DFT (PBE) predicts that a (010)-oriented surface of B2NAs [C2/m] (d_slab = 6.5 Å) has a specific surface energy of 0.35 J/m^2.
DFT (PBE) predicts that a neutral C vacancy (next to 3 Hf, 1 Nb and 2 Ta) in NbTaHf2C4 [P2/m] (32 atoms per supercell) has a density of electronic states g(E) within roughly 0.4 eV on either side of the Fermi level of 0.288 states/eV per atom.
PBE0@PBE gives MgCdS2 [P3m1] a computed Eg^dir of 3.691 eV.
DFT (PBE) predicts that SnGeSi4O12 [C2] has an electron effective mass m* of 0.78 mₑ.
BLYP predicts that a (11-20)-oriented surface of rhombohedral germanium telluride (d_slab = 8.3 Å) (remark: doubtful: it includes the strain energy of another functional's geometry) has a specific surface energy of -0.08 J/m^2.
PBE+D3(BJ) gives an atomically thin sheet of tantalum diselenide (TaSe2) [P6_3/mmc] (layer count 2) an E_vac − EF of 5.40 eV. In experiments on TaSe2 (P63/mmc), the work function is 5.5 eV (film, 4 layers, in-situ ultraviolet photoemission).
DFT (PBEsol) gives Zn3S2Se [R3] a unit-cell parameter a of 6.668 angstrom and a c-axis lattice parameter of 18.96 angstrom.
LAK predicts that an atomically thin sheet of Mo2WS3Se3 [Cm] (1L) (remark: doubtful) has an electron affinity χ of 3.84 eV.
DFT-LDA predicts that an atomically thin sheet of Bi3SbTe6 [Cm] (layer count 2) (remark: doubtful) has an electron affinity χ of 4.78 eV.
HSEsol gives a (11-20)-oriented surface of Al5P3As2 [R3m] (d_slab = 3.9 Å) a computed VBM–CBM gap of 2.79 eV.
DFT-LDA gives SnHfTe3S [Pm] an average volume per atom of 28.4 A^3/atom.
DFT (PBE) gives a (001)-oriented surface of silver (Ag) [Fm-3m] (d_slab = 4.1 Å) an E_vac − EF of 4.44 eV. Measurements on it find a work function of 4.64 eV (fcc, single crystal, (001) face).